Compound; Space group; Case; Theory; Remark; Result; measured
SiGe; Pm; -; HSE06; -; calculated direct gap E_g,dir 0.996 eV; -
Al2AsSb; P-4m2, tetragonal; -2% [110] uniaxial strain; PBE; -; "energy difference ΔE with respect to the unstrained lattice 2.120 meV per atom; uniaxial stress (tension positive) -1.236 GPa"; -
Ba2ZrTaO6; P4/mmm; +2% uniaxial strain along [100]; PBE; -; "c 8.339 Å; calculated density 7.242 g/cc; average nearest-neighbor distance 2.244 Å; minimum first-shell distance around O 2.022 Å; maximum first-shell bond length around oxygen 2.147 Å; average lateral strain -0.433 %"; -
YScGa2N4; Cm, monoclinic; -; r2SCAN; doubtful; directionally averaged hole effective mass (harmonic mean) 0.571 m0; -
TiSi3O8; R-3m; -1.5% biaxial strain in the (11-20) plane; PBEsol; -; ε_⊥ (normal to the (11-20) plane) 1.639 %; -
SnGeSSe; Pm, monoclinic; +0.75% [010]/[100] shear strain; rev-vdW-DF2; -; "average nearest-neighbor distance 2.592 Å; minimum first-shell distance around Se 2.613 Å; maximum first-shell bond length around selenium 2.809 Å"; -
L10 NiFe; P4/mmm; -1.5% biaxial strain in the (100) plane; EAM (force field); -; volume per atom 11.1 Å³/atom; unstrained NiFe (P4/mmm): volume 11.49 Å³/atom (diffraction)
Zn3Ge3P4F4; Imm2, orthorhombic; under 6 GPa pressure; PBEsol+D3(BJ); -; volume per atom 14.6 Å³/atom; -